DFT (PBEsol) predicts that Na₃TeF in Pm3̄m (under biaxial strain of -2.4% in the (001) plane, other dimensions fixed) has an elastic strain energy of 6.669 meV/atom and an average in-plane stress (tensile positive) of -2.191 GPa. DFT (r2SCAN) gives RbNaS in P-6m2 a computed direct band gap of 2.347 eV. MACE-MPA-0 (machine-learned potential) gives HfRhCuSi₂ in I4̄m2 a formation energy per atom of -0.68 eV atom⁻¹. hybrid DFT (HSE06) gives KRbLaYTe₄ in P2/m a computed direct band gap of 2.137 eV. r2SCAN+D4 gives Na₆OS₂ in P3̄m1 a formation energy per atom of -1.26 eV atom⁻¹. DFT (r2SCAN) gives RbGeH₂ in C2 an ε_s of 5.4. DFT (PBEsol) gives HfPt₂Ge₃ in Pm a cell volume per atom of 18.8 Å³/atom. DFT (r2SCAN) gives dipotassium diselenide in P6₃/mmc a max. Γ phonon freq. (computed cell) of 255.4 1/cm. MACE-MPA-0 (machine-learned potential) predicts that TaTi₂SiC₄ in P3m1 (uniaxial strain ε = -0.8% along [0001]) has a softest optical mode frequency at q = 0 (negative if unstable) of 75.09 1/cm. DD-PBE0 gives ordered In₀.₂Al₀.₈N in R3m a computed direct band gap of 2.914 eV. In experiments on In0.2Al0.8N (alloy, P63mc), the band gap is 4.44 eV (film, in the basal plane, 300 K, spectroscopic ellipsometry). DFT (PBEsol) predicts that CsLiOsO4 in I-4 (remark: without LO-TO splitting) has a highest optical phonon frequency at Γ of 887 1/cm. r2SCAN+rVV10 gives InGaSSe in C2/m a computed direct band gap of 1.829 eV. PET-OMat-S (machine-learned potential) gives Cu₂CdSnS₂Te₂ in Fmm2 a cell volume per atom of 26.1 Å³/atom. DFT (r2SCAN) gives TaIrSi in F4̄3m a CBM effective mass of 0.27 m_e. DFT (PBEsol) predicts that MgCdZnO₃ in R3m has a c33 of 187.6 GPa, a c44 of 20.79 GPa, a Poisson's ratio ν_H in the Hill approximation of 0.390, a polycrystalline P-wave velocity of 5.440 km/s, a polycrystalline shear wave velocity of 2.311 km/s and a Debye characteristic temperature from elastic data of 329.4 K. DFT (PBEsol) predicts that CuSnF₆ in P1̄ (uniaxial strain ε = -1.5% along [010]) has a cell volume per atom of 13.4 Å³/atom. In experiments on unstrained CuSnF6 (P-1), the volume is 13.44 Å³/atom (diffraction).